Benchmark for Hf2GaSb3 (P-4m2)

### Lattice constant a
| source | value | notes |
|---|---|---|
| DFT-PBEsol | 3.878 Å | calculated |
| DFT (r2SCAN) | 3.908 Å | calculated |
| measured | 3.898 Å | X-ray powder diffraction |

### Lattice constant c
| source | value | notes |
|---|---|---|
| DFT (r2SCAN) | 8.677 Å | calculated |
| DFT-PBEsol | 8.583 Å | calculated |
| measured | 8.627 Å | X-ray powder diffraction |